Q: What does HSE give for NaAgTe (space group P63/mmc)?
A: The mean atomic volume is 27 Å3/atom.

Task: estimate the GGA-PBEsol result for Co2Pt8ZnCd (space group I4/mmm) (at 15 GPa).
Answer: computed bandgap 0.0 eV

Task: estimate the r²SCAN result for defect stannite zinc indium selenide (space group I-42m) (remark: without LO-TO splitting).
Answer: maximum zone-center phonon frequency (no LO-TO splitting) 223 cm-1

Task: estimate the PET-OMat-S (machine-learned potential) result for CuAgHgSnSe2Te2 (space group C2).
Answer: K_0 43 GPa

Task: estimate the LDA result for ordered LaIn0.5Ga0.5 (space group Fm-3m).
Answer: mean atomic volume 27 Å3/atom

Task: estimate the r²SCAN result for LiInSe2 (space group R-3m).
Answer: mean atomic volume 22 Å3/atom

Q: What does PET-MAD-S 1.6 (machine-learned potential) give for W3VSi2C6 (space group P3m1) (at 2.5 GPa)?
A: The mean atomic volume is 11 Å3/atom.

Q: What does optB88-vdW give for La2CoSn (space group R3m)?
A: The mean atomic volume is 26 Å3/atom.

Q: What does MACE-MPA-0+D3(BJ) (machine-learned potential) give for Ti3SnO8 (space group Immm)?
A: The highest Gamma-point phonon wavenumber of the calculated cell is 779.2 cm-1.

Q: What does HSE give for RbFeO6Cl (space group P312)?
A: The net magnetic moment μ is 0.2 μ_B/atom.

Q: What does r²SCAN give for Mg2Ge2PBi3 (space group C2)?
A: The mean atomic volume is 31 Å3/atom.

Task: estimate the DD-RSH-CAM result for CsKAg2ZrS4 (space group P2) (+1.2% biaxial strain in the (010) plane).
Answer: computed smallest direct gap 4.425 eV

Task: estimate the r²SCAN+rVV10 result for NiCu4 (space group I4/m) (+1.2% biaxial strain in the (001) plane).
Answer: mean atomic volume 11 Å3/atom

Q: What does HSE give for Sn2PbGeSe2Te2 (space group Pm) (+1.6% biaxial strain in the (001) plane, other dimensions held)?
A: The computed bandgap is 0.7 eV.

Task: estimate the PET-OMAD-S (machine-learned potential) result for Ta3Nb4 (space group I4/mmm) (-1.6% biaxial strain in the (001) plane).
Answer: softest optical mode frequency at q = 0 (negative if unstable) 39.43 cm-1

Q: What does r²SCAN give for Pd6CuAu2Zn3 (space group Cmmm) (at 5 GPa) (remark: without LO-TO splitting)?
A: The maximum zone-center phonon frequency (no LO-TO splitting) is 232 cm-1.

Q: What does r²SCAN+D3(BJ) give for Hg8S5Te3 (space group P3m1)?
A: The E_f is -0.2 eV atom⁻¹.

Q: What does HSE give for BeCdGe2As4 (space group I-4) (remark: without LO-TO splitting)?
A: The maximum zone-center phonon frequency (no LO-TO splitting) is 480 cm-1.

Task: estimate the SOGGA result for ScNi4Au (space group F-43m) (+3.6% uniaxial strain along [111]) (remark: without LO-TO splitting).
Answer: maximum zone-center phonon frequency (no LO-TO splitting) 371 cm-1

Q: What does PET-OMat-S (machine-learned potential) give for rubidium cadmium trichloride (space group P63/mmc) (-1.5% biaxial strain in the (10-10) plane)?
A: The mean atomic volume is 30 Å3/atom.
Measurements on unstrained RbCdCl3 (Pnma) find a volume of 26.90 Å³/atom (diffraction).

Q: What does r²SCAN give for Sr2Ag3In (space group Cm) (on the lattice of Ba2Ag3In)?
A: The room-temperature resistivity is 60 μΩ-cm.

Q: What does GGA-PBEsol give for IrNi5 (space group Cmmm) (-0.75% biaxial strain in the (010) plane)?
A: The DOS within ~0.2 eV of E_F is 1.695 states/eV per atom, the spin polarisation near the Fermi level is -32.09 %, the maximum local spin moment is 0.593 μ_B, the elastic strain energy is 1.264 meV atom⁻¹ and the avg. in-plane stress (+ = tension) is -2.417 GPa.

Q: What does rVV10 give for NaBe4As3 (space group R-3m)?
A: The computed bandgap is 0.6 eV.

Task: estimate the HSE12s result for ordered Rb0.25K0.75CuO (space group Imm2) (remark: doubtful).
Answer: hole conductivity effective mass (directional harmonic mean) 0.963 m0